First-principles data

Calculations on filled skutterudite CeFe4P12 [Im-3] with r2SCANh yield an a of 7.739 angstrom. Experimentally, CeFe4P12 (Im-3) has a = 7.786 Å (filled skutterudite, cubic, single crystal, 150 K, synchrotron X-ray azimuthal scan of 002 reflection at 7161.2 eV).

Calculations on NbNi3 [Pmmn] with LDA yield a formation energy per atom of -0.35 eV per atom. Experiment gives NbNi3 (Pmmn) a formation enthalpy of -130 kJ/mol (give or take 0.049, by calorimetry).

Calculations on magnesite (magnesium carbonate) [R-3c, #167] with optB88-vdW yield a volume of 9.4 Å³/atom. Measurements on it find a volume of 9.31 Å³/atom (297 K, diffraction).

Calculations on GaTi2 [P6_3/mmc, #194] (on the r2SCAN structure) with RPA yield a cohesive energy (Ec) of 4.35 eV per atom.

With r2SCAN+D3, we obtain for spinel magnesium chromite a volume of 10.2 Å³/atom. Measurements on MgCr2O4 (Fd-3m) find a volume of 10.32 Å³/atom (293 K, diffraction).

Calculations on zinc blende gallium(III) phosphide with HSEsol yield a volume of 19.9 Å³/atom. Experiment gives it a volume of 20.24 Å³/atom (diffraction).

Calculations on MAX-phase GaTi2N with r2SCAN+rVV10 yield a G_iso of 123 GPa, a Young's modulus of a randomly oriented polycrystal of 299 GPa, a polycrystalline Poisson's ratio ν of 0.216, a single-crystal elastic constant C11 of 333 GPa, a single-crystal elastic constant C12 of 84.0 GPa and a single-crystal elastic constant C13 of 109 GPa.

With PET-OMat (a learned potential that was trained on PBE), at its own relaxed structure and not DFT's, we obtain for HoRh [Pm-3m] a formation energy per atom of -0.88 eV per atom. Experimentally, it has a formation enthalpy of -174 kJ/mol (298 K, high temperature calorimetry).

Calculations on FeLuO3 orthoferrite with optB86b-vdW (remark: in its own antiferromagnetic order) yield a net magnetization of 0.00 μB per atom. In the lab, FeLuO3 (Pnma) shows a saturation moment per atom of 0.0108 μB (orthoferrite, in a saturating field, weak ferromagnetic moment of canted antiferromagnet).

With r2SCAN+D3, we obtain for Cd12Ge17B8O58 [P-4, #81] an a of 14.920 angstrom and a length of lattice vector c of 4.692 angstrom. As measured, it has a = 14.928, c = 4.697 Å (293 K, diffraction).

With rVV10, we obtain for HgBaSe2 [Pmc2_1, #26] a theoretical band gap of 0.77 eV. As measured, it has a band gap of 1.56 eV (optical diffuse reflectance spectroscopy).

With CAM-B3LYP, we obtain for tetragonal Pb2CsBr5 (on the r2SCAN+rVV10 structure) a theoretical lowest direct bandgap of 6.77 eV.

With r²SCAN, we obtain for AgTaO3 [R3c] a formation energy per atom of -2.23 eV per atom.

Calculations on niobium pentaiodide (NbI5) [P-1, #2] with SCAN yield an a of 7.196 angstrom, a unit-cell parameter b of 7.775 angstrom, a length of lattice vector c of 10.540 angstrom, an α of 109.05 degrees, a lattice angle β of 91.20 degrees and a unit-cell parameter γ of 116.14 degrees. Experiment gives it a = 7.591, b = 10.322, c = 6.977 Å (X-ray diffraction, on the paper's own axes).

With vdW-DF2, we obtain for antifluorite potassium telluride an a of 8.278 angstrom. Measurements on it find a = 8.152 Å (antifluorite).

Calculations on yttrium aluminum garnet (Y3Al5O12) with revPBE+D3 yield a low-frequency dielectric constant of 11.7. In the lab, Y3Al5O12 (Ia-3d) shows a static permittivity of 10.6 (300 K, whispering-gallery modes).